When InNiCa$_{2}$ in P4/mmm, No. 123 is calculated with SG4, the mean atomic volume is 23.3 Å3/atom.
When MnCoB in Fmmm, No. 69 is calculated with r²SCAN, the mean atomic volume is 8.8 Å3/atom.
We ran r2SCAN-L on In4BiSb3 in I4mm and found that its mean atomic volume is 30.3 Å3/atom.
When ScSb$_{3}$Se$_{2}$Te$_{4}$ in Pm, No. 6 is calculated with r2SCAN+D3(BJ), the mean atomic volume is 30.6 Å3/atom.
We ran HSE06 on CuBa$_{2}$O$_{3}$ in Immm, No. 71 (-1% uniaxial strain along [001]) and found that its mean atomic volume is 16.9 Å3/atom.
When AlGaHgSc in Pmmm, No. 47 is calculated with HSE06, the mean atomic volume is 18.5 Å3/atom.
We ran HSE06 on omega-iron in P6/mmm, No. 191 and found that its mean atomic volume is 13.0 Å3/atom. Experiment gives Fe (Im-3m) a volume of 11.73 Å³/atom (diffraction).
When PbTa$_{3}$ in P4/mmm, No. 123 is calculated with PET-OMAD-S (machine-learned potential), the mean atomic volume is 19.1 Å3/atom.
When calcium zirconate in R-3c, No. 167 is calculated with HSE06, the mean atomic volume is 13.1 Å3/atom. Measurements on CaZrO3 (Pm-3m) find a volume of 12.99 Å³/atom (diffraction).
When Ti3TaNi2 in Fmm2 is calculated with r2SCAN+rVV10, the mean atomic volume is 14.7 Å3/atom.
We ran GGA-PBEsol on Hf3TiP4 in P3m1 (at 5 GPa) and found that its mean atomic volume is 16.4 Å3/atom.
We ran r²SCAN on SnBaS$_{3}$ in R-3c, No. 167 and found that its mean atomic volume is 25.4 Å3/atom.
When In$_{4}$PN$_{2}$Sb in Pm, No. 6 is calculated with PET-OMAD-S (machine-learned potential), the mean atomic volume is 21.3 Å3/atom.
We ran Stillinger-Weber (force field) on Zn$_{3}$CdTe$_{4}$ in Pmm2, No. 25 and found that its mean atomic volume is 29.7 Å3/atom.
When TaKAs$_{2}$ in I-42d, No. 122 is calculated with PET-MAD-S 1.6 (machine-learned potential), the mean atomic volume is 33.9 Å3/atom.
When InSbS$_{3}$ in Cmc2$_{1}$, No. 36 is calculated with MACE-MPA-0+D3(BJ) (machine-learned potential), the mean atomic volume is 23.8 Å3/atom.
We ran HSE06 on Al$_{2}$PdNiTa$_{2}$ in C2/m, No. 12 and found that its mean atomic volume is 14.6 Å3/atom.
When SnAuPd$_{2}$ in Fm-3m, No. 225 is calculated with r2SCAN+rVV10, the mean atomic volume is 16.6 Å3/atom.
We ran optB88-vdW+U on calcium pyrophosphate in C2/m, No. 12 and found that its mean atomic volume is 13.1 Å3/atom. When Ca2P2O7 (P41) is measured, the volume is 12.27 Å³/atom (diffraction).
We ran PET-OMAD-S (machine-learned potential) on Cu$_{3}$SbS$_{4}$ in P-43m, No. 215 and found that its mean atomic volume is 19.0 Å3/atom. When Cu3SbS4 (I-42m) is measured, the volume is 19.49 Å³/atom (diffraction).
We ran SevenNet-l3i5 (machine-learned potential) on FeIr2 in P-3m1 and found that its mean atomic volume is 13.1 Å3/atom.
We ran HISS+SOC on SnMg$_{4}$Sb in P4/mmm, No. 123 and found that its mean atomic volume is 26.2 Å3/atom.
We ran GGA-PBEsol on SrCdO2 in R-3m and found that its mean atomic volume is 14.7 Å3/atom.
When chalcopyrite zinc germanium nitride (+1% biaxial strain in the (001) plane) is calculated with N12, the mean atomic volume is 11.3 Å3/atom. Experimentally, unstrained ZnGeN2 (Pna21) has a volume of 11.40 Å³/atom (diffraction).